Calculated properties

triclinic Cs2Ba4CuZn4Ge4Si25 in No. 1
functional: r²SCAN
magnetic moment: 0.00 μB/atom

cubic Mg3MnO4 (magnesium manganese oxide) in No. 221
functional: r2SCAN+U
computed least direct gap: 2.94 eV

BaSrLaAlO5 in Pbcm
functional: an estimate of Ce³⁺'s light (PBEsol ΔSCF and a learned potential's force constants, scaled to measurement)
estimated energy of Ce³⁺'s 5d-4f emission: 2.61 eV

LaRuInH2 in P63/mmc
functional: r²SCAN
shear modulus: 14 GPa
Young's modulus: 39 GPa

rhombohedral SrCaBN2Cl in No. 160
functional: r2SCAN+U, at the ground state's structure
estimated depth of Ce³⁺'s 5d level below the conduction band: 0.59 eV

CdSnSe2 in Pnma
functional: r²SCAN
volume: 28.7 Å³/atom

(310) orthorhombic Si3O3N2 surface in No. 46
functional: r²SCAN
remark: may be polar
surface energy: 2.65 J/m2

tetragonal silver indium selenide
functional: the Wannier-Mott model (on r2SCAN's masses and permittivity)
remark: by the Wannier-Mott model
computed binding energy of the exciton that the optical gap counts: 0.01 eV

Ba2Si3O8 in P21/c
functional: HSE06
formation energy: -3.06 eV/atom
experimental value: formation enthalpy -1002.5 kcal/mol (298 K)

cubic Ac3GaO (actinium gallium oxide) in No. 221, (211) surface plane
functional: r²SCAN
surface energy: 0.69 J/m2

tetragonal LuCo2P2 (lutetium cobalt phosphide) in No. 139, H_{i} defect
functional: r²SCAN
remark: in a cell of 40 atoms
binding energy of one added H atom: -1.04 eV
volume that one added H atom takes up: 3.8 Å³

CsMgAlS3 in C2221
functional: r2SCAN+rVV10
mean surface energy of the equilibrium shape: 0.23 J/m²
share of the equilibrium shape on its main form of face: 66 %
flatness of the equilibrium shape: 1.11
elongation of the equilibrium shape: 3.06
sphericity of the equilibrium shape: 0.75
formation energy of a 5 nm particle: -1.394 eV per atom

(0001) rhombohedral Ti2MoReRh2C3 surface in No. 160
functional: r²SCAN
adsorption energy of NH3 by r2SCAN: -1.10 eV
adsorption energy of H2O less that of NH3 by r2SCAN: 0.51 eV

Mg3NiGa3 in C2/m, (20-1) surface, no spin
functional: r²SCAN
surface energy: 0.80 J/m2

monoclinic Ba2LaReO6 (barium lanthanum rhenium oxide) in No. 12, (112) surface plane
functional: r²SCAN
adsorption energy of whole H2 in r2SCAN: -0.12 eV

orthorhombic Gd2TiO5 (gadolinium titanium oxide) in No. 62
functional: r²SCAN
formation energy: -3.66 eV/atom